| crystal | symmetry | system | theory | calculated direct band gap [eV] | expt. |
|---|---|---|---|---|---|
| SrPbTi2O6 | P4/mmm | -3% biaxial strain in the (001) plane | DFT-LDA | 1.804 | - |
| SrAs2O6 | P-31m | - | GW (G0W0@PBE) | 6.494 | - |
| BST50 | P4/mmm | -1.5% biaxial strain in the (110) plane | GGA-PBEsol | 1.959 | BaSrTi2O6 (alloy, Pm-3m): smallest direct gap 3.96 eV (film, optical transmittance) |
| Al2GeSiO7 | Cm | - | DFT-LDA | 3.526 | - |
| Cu2PbO2 | C2/c | -2.25% biaxial strain in the (010) plane | HSE06 hybrid DFT | 1.798 | unstrained Cu2PbO2 (C2/c): band gap 1.7 eV (powder, optical measurement) |
| cubic cesium lead tribromide | Pm-3m | - | HSE06@PBE | 2.385 | - |
| NaLiS2 | P6_3/mmc | +0.75% biaxial strain in the (0001) plane | HSE06 hybrid DFT | 2.074 | - |
| HfSi2O6 | C222 | - | HSEsol | 6.863 | - |
| Pt4S3Se5 | P3m1 | -1.2% biaxial strain in the (0001) plane | r2SCAN+D3(BJ) | 0.781 | - |
| SnSi11 | R3 | +4.5% biaxial strain in the (0001) plane, other dimensions held | HSE06 hybrid DFT | 0.830 | - |
| β-gallium(II) sulfide | - | - | GW (G0W0@PBE) | 2.769 | smallest direct gap 2.92 eV (modulated reflectance at room temperature) |
| MoWO6 | P4mm | - | GGA-PBE | 0.203 | - |
| Mg2HgZnS4 | Cm | - | PBE0 | 3.044 | - |
| Ta2O5 | Cmmm | - | WC | 2.747 | Ta2O5 (Amm2): band gap 4.0 eV (powder, diffuse reflectance) |
| CsCl-type rubidium bromide | - | - | GW (G0W0@LDA) | 6.502 | RbBr (NaCl structure, Fm-3m): band gap 7.2 eV |
| Cd3Zn5S8 | P3m1 | +2% uniaxial strain along [1-100] | GGA-PBEsol | 1.170 | - |